Calculated properties

CaGeSe2O8 (R-3m), fixed CaGeS2O8 cell / SCAN / electron effective mass 0.45 m0
VZrS4 (P-3m1) / DFT (LDA) / ΔEf -1.3 eV atom⁻¹
thiourea (CH4N2S) phase VI (Pnma), at 1.5 GPa / HSE06+D3 / calculated electronic band gap 4.4 eV
In9Ir2Ca (P6/mmm) / vdW-DF-cx (remark: doubtful: it includes the strain energy of another functional's geometry) / ΔEf -0.1 eV atom⁻¹
RhPdNi2Ge2 (P4mm), -0.75% uniaxial strain along [100] / OFR2 / calculated electronic band gap 0.0 eV
LaO2 (Fm-3m) / PBEsol+D3(BJ) (remark: doubtful: it includes the strain energy of another functional's geometry) / ΔEf -2.7 eV atom⁻¹
NiCo4Mn (P2/m) / vdW-DF-cx / magnetic moment 1.7 Bohr magnetons per atom
Cs2PdHgBr6 (I4/mmm) / DFT-PBEsol / median photon energy of the optical transitions 1.879 eV
wurtzite ZnTe, (11-20) plane strained biaxially by +3% / PBEsol+D3 / cell volume per atom 29 Å³ per atom; vs expt.: unstrained ZnTe (P63mc): volume 27.59 Å³/atom (diffraction)
AgCuB2S4 (I-4) / PET-MAD-S 1.6 (machine-learned potential) / cell volume per atom 15 Å³ per atom
NaCu2VTe4 (P-42m) / DFT-HSE06 / ΔEf -0.5 eV atom⁻¹
Zn2Cr4CAs (P-3m1) / AM05 / density of electronic states g(E) within roughly 0.2 eV on either side of the Fermi level 1.065 states/eV per atom / max. atomic spin moment ms 0.000 Bohr magnetons
Ni6PdW (P4/mmm) / PET-OMat-S (machine-learned potential) / polycrystalline shear modulus in the Voigt-Reuss-Hill approximation 84.91 GPa / E_VRH 223.7 GPa / elastic stiffness constant C11 277.3 GPa / elastic stiffness constant C12 167.8 GPa / elastic stiffness constant C13 167.5 GPa / elastic stiffness constant C33 272.4 GPa
SiSSe (P21/c), uniaxially strained by +1% along [001] / rev-vdW-DF2 / median photon energy of the optical transitions 5.916 eV / strain energy 0.348 meV per atom / uniaxial stress (+ tensile, − compressive) 0.513 GPa
Ga2SSe2 (R3m) / rVV10 / density of electronic states g(E) within roughly 0.2 eV on either side of the Fermi level 0.295 states/eV per atom
AlPd2Ba2 (Fdd2) / DFT-PBEsol (remark: doubtful) / unit cell dimension c 6.198 angstrom
Be3SnS3Se (Pmm2) / mBEEF / ΔEf -0.7 eV atom⁻¹
Mo3WTa4 (Fmmm) / MACE-MPA-0 (machine-learned potential) / ΔEf -0.2 eV atom⁻¹
Hf4CO (Imma) / DFT-PBEsol / density of electronic states g(E) within roughly 0.4 eV on either side of the Fermi level 0.613 states/eV per atom / total energy with respect to the Cmmm structure 61.94 meV per atom
Sn2Pt5 (P4/mmm) / DFT-HSE06 / ΔEf -0.5 eV atom⁻¹
C6HCl2N3O6 (C2), at 1.5 GPa / rVV10 (remark: doubtful) / electron effective mass 4.86 m0
CsIF2 (R-3m) / RPA@r2SCAN / ΔEf -2.0 eV atom⁻¹
orthorhombic SnSe (Pnma), shear strain of +2.25% between the [010] and [001] directions / DFT-HSE06 / calculated electronic band gap 1.1 eV; vs expt.: unstrained SnSe (orthorhombic (GeS-type, Pnma)): band gap 0.89 eV (single crystal, 300 K, optical absorption)
BiSrF6 (R-3m), at 8 GPa / SCAN / density of electronic states g(E) within roughly 0.2 eV on either side of the Fermi level 0.330 states/eV per atom
AlNiLa2O6 (R-3), FM ordering / DFT-PBEsol / density of electronic states g(E) within roughly 0.4 eV on either side of the Fermi level 0.230 states/eV per atom / spin polarization near EF 85.58 % / max. atomic spin moment ms 0.775 Bohr magnetons
VNb3Se10 (Pm), (001) plane strained biaxially by +1% / BEEF-vdW / cell volume per atom 29 Å³ per atom
AgInGa5 (P4/mmm), +1.2% biaxial strain in the (110) plane / DFT-r2SCAN / cell volume per atom 20 Å³ per atom
CoNi4Cu2 (C2/m) / HSE12s / calculated electronic band gap 0.0 eV
Mg2Pb3S5 (I4/mmm) / MACE-MPA-0 (machine-learned potential) (remark: without LO-TO splitting) / highest phonon wavenumber at q = 0 (without LO–TO splitting) 344 cm⁻¹
NiSr2O2Br2 (I4/mmm), ferromagnetic (101) sheets with alternating magnetization / rev-vdW-DF2 / density of electronic states g(E) within roughly 0.4 eV on either side of the Fermi level 0.538 states/eV per atom / max. atomic spin moment ms 0.400 Bohr magnetons / ΔE relative to the ferromagnetic (FM) start 3.90 meV per Ni atom
Mg3Ni2Mn (P4/mmm) / DFT-PBEsol (remark: not the ground state) / cell volume per atom 15 Å³ per atom
PbCo2La2Ge3Si2 (Iba2) / DFT-HSE06 (remark: doubtful: it includes the strain energy of another functional's geometry) / relative energy vs. C2 ordering -2.906 meV per atom